Calculations on Ag2B2TeSe3 [P1] with GW (G0W0@PBE) yield a median optical transition energy of 5.199 eV.

Calculations on Ti$_{6}$V$_{2}$CN$_{3}$ [Cm] with DFT-LDA yield an average DOS within approximately ±0.4 eV of the Fermi level of 0.647 states/eV per atom.

With HISS, we obtain for SrH$_{12}$O$_{6}$Cl$_{2}$ [P321] a calculated largest gap near E$_{F}$ of 7.192 eV and a calculated gap between the highest occupied and lowest unoccupied levels of 7.192 eV.

With DFT (PBEsol), we obtain for Sr$_{6}$ZnBi$_{2}$(10$\bar{1}$0) [P$\bar{6}$2m] (22.9-Å-thick slab) (remark: doubtful) an average DOS within approximately ±0.2 eV of the Fermi level of 0.559 states/eV per atom.

Calculations on Al$_{2}$InSi$_{3}$C$_{3}$N$_{3}$ [P31m] with DFT (r2SCAN) yield a bulk elastic modulus of 204 GPa.

Calculations on a B$_{C}$ center (site 4 of 5) in germanium carbide [P3m1] (substituted fraction x = 1/15) with DFT (r2SCAN) yield a unit cell dimension a of 3.239 Å, a unit-cell parameter c of 13.29 Å, an average distance from the dopant site to its 4 nearest neighbors of 2.011 Å and a change in average atomic volume of 1.165 %.

With GFN1-xTB (tight binding), we obtain for a Cl$_{Se}$ center (site 2 of 2) in NbW$_{3}$S$_{6}$Se$_{2}$ [P3m1] (substituted fraction x = 1/8) an average DOS within approximately ±0.4 eV of the Fermi level of 0.278 states/eV per atom.

Calculations on a H$_{i}$ (q = 0) center in ordered Cd$_{0.4}$Zn$_{0.6}$Te [Cm] (supercell size: 30 atoms, reference: pure elements) with DFT (PBEsol) yield a defect formation energy of 1.85 eV.

With hybrid DFT (HSE06), we obtain for Fe$_{2}$IrRh$_{6}$(100) [C2/m] (12.4-Å-thick slab) a calculated energy gap of 0.00 eV.

With DFT (PBEsol), we obtain for Cl substituting for O (2-fold site) in SrV3O7 [Pmmn] (1 in 28) a M$_{tot}$ per cell of 13 Bohr magnetons and a highest spin moment of any atom of 1.593 Bohr magnetons.

With DFT-LDA, we obtain for a free-standing 2D crystal of CdI2-type hafnium disulphide (3 monolayers) an electron affinity χ of 5.46 eV.

With hybrid DFT (HSE06), we obtain for a V$_{Au}$ (q = 0) center (site 4 of 5) in Sr$_{2}$Au$_{7}$Zn [P$\bar{4}$m2] (supercell size: 30 atoms, reference: pure elements) (remark: doubtful: it includes the strain energy of another functional's geometry) a defect formation energy of 0.59 eV.

With r2SCAN+D3(BJ), we obtain for an As$_{Se}$ center (site 6 of 6) in TiSnTaSe$_{6}$ [P3m1] (substituted fraction x = 1/24) (remark: doubtful) a substitutional energy of 1.11 eV.

Calculations on a thin (111)-oriented layer of K$_{2}$VBr$_{6}$ (around 12 Å in thickness, indices relative to the ordered structure's axes, outermost K exchanged for Cs) with PBEsol+DMFT yield a maximum dynamically screened moment of a d shell in the paramagnetic state of 1.118 Bohr magnetons and an instantaneous d-shell moment (maximum over sites) of 1.756 Bohr magnetons.

Calculations on a V$_{Al}$ (q = 0) center (site 3 of 3) in YSc$_{3}$Al$_{3}$N$_{7}$ [Cm] (supercell size: 42 atoms) with DFT-LDA (remark: doubtful: the moment doesn't fit the electron count, so bands are partly filled on this k-mesh) yield a M$_{tot}$ per cell of 1.9 Bohr magnetons and a highest spin moment of any atom of 0.344 Bohr magnetons.

With r2SCAN+rVV10+SOC, we obtain for BaIr$_{2}$In$_{5}$ [Immm] (remark: doubtful: it includes the strain energy of another functional's geometry) a heat of formation of -0.41 eV/atom.

With SevenNet-0+D3(BJ) (machine-learned potential), we obtain for a Bi$_{Ca}$ center in CaMgSc$_{4}$O$_{8}$ [R3m] (substituted fraction x = 1/4) a substitutional energy of 5.39 eV.

With DFT (r2SCAN), we obtain for an Al$_{Cd}$ center (next to 1 S and 3 Te) in ordered Cd$_{0.25}$Zn$_{0.75}$S$_{0.75}$Te$_{0.25}$ [P3m1] (substituted fraction x = 1/6) a substitutional energy of 0.43 eV.

Calculations on a Ta$_{Hf}$ center (8-fold site) in Hf$_{5}$CuPb$_{3}$ [P6$_{3}$/mcm] (Ta doping level: 5%) with r2SCAN+SOC yield an average DOS within approximately ±0.4 eV of the Fermi level of 0.676 states/eV per atom.

With TM, we obtain for a neutral Pt-on-Ti antisite in ZrTi2Pt9 [P4/mmm] (24-atom cell) (remark: doubtful: the average over energy may be far from the value at the Fermi level itself, and can even change the other way) an average DOS within approximately ±0.4 eV of the Fermi level of 0.539 states/eV per atom.

With PBEsol+D3(BJ), we obtain for a Li$_{i}$ (q = 0) center in CuPt-ordered GaP$_{0.5}$As$_{0.5}$ [R3m] (supercell size: 28 atoms) a calculated largest gap near E$_{F}$ of 1.105 eV and a calculated gap between the highest occupied and lowest unoccupied levels of 0.000 eV. When undoped GaP0.5As0.5 (alloy, F-43m) is measured, the band gap is 2.05 eV.

With hybrid DFT (HSE06), we obtain for Re$_{3}$PtFe$_{4}$ [Fmm2] (remark: doubtful: it includes the strain energy of another functional's geometry) a heat of formation of 0.82 eV/atom.

With DFT (r2SCAN), we obtain for a thin (110)-oriented layer of Pt$_{2}$Ag$_{3}$ (approx. thickness: 9 Å, orientation: {210} (parent cubic basis), substitution: Au for outermost Ag) an average DOS within approximately ±0.2 eV of the Fermi level of 0.527 states/eV per atom.

Calculations on CsAuH$_{3}$ [I4/mmm] with DFT (PBEsol) (remark: without LO-TO splitting) yield a top zone-centre optical mode of 1927 1/cm.

Calculations on D022 WNi$_{3}$(100) (5.3-Å-thick slab) with hybrid DFT (HSE06) (remark: doubtful: it includes the strain energy of another functional's geometry) yield a specific surface energy of 2.99 J/m^2.

With vdW-DF3-opt2, we obtain for ScTiVIr$_{2}$ [I$\bar{4}$m2] an average DOS within approximately ±0.4 eV of the Fermi level of 0.844 states/eV per atom.

Calculations on a sheet of AsP [C2/m] (3 layers) with rVV10 yield a mean nearest-neighbor separation of 2.341 Å, a geometric thickness (center to center of the outermost atoms) of 10.60 Å and an average layer-to-layer distance of 4.575 Å.

Calculations on a free-standing 2D crystal of Hf$_{2}$Sn$_{2}$PtSe$_{10}$ [Cm] (2 monolayers) with r2SCAN+rVV10 yield a mean nearest-neighbor separation of 2.616 Å, a geometric thickness (center to center of the outermost atoms) of 9.490 Å and an average layer-to-layer distance of 6.202 Å.

Calculations on a sheet of HfTiSnS6 [Cm] (1 layer) with DFT-LDA yield a conduction-band effective mass of 0.60 m0.

Calculations on Al substituting for Ge in Fe2Co5Ge [Pbam] (1 in 4) with DFT (r2SCAN) yield an average DOS within approximately ±0.4 eV of the Fermi level of 0.618 states/eV per atom, a spin polarization near the Fermi level of -48.70 %, a M$_{tot}$ per cell of 55.39 Bohr magnetons and a highest spin moment of any atom of 3.046 Bohr magnetons.

Calculations on the (11-20) surface of Na2CdSTe [P3m1] (4.6 Å film) with DFT (r2SCAN) yield an IP of 4.65 eV.

With DFT (PBEsol), we obtain for cubic barium fluoride [Fm$\bar{3}$m] an atomic volume of 19.3 A^3/atom. Measurements on it find a volume of 19.86 Å³/atom (diffraction).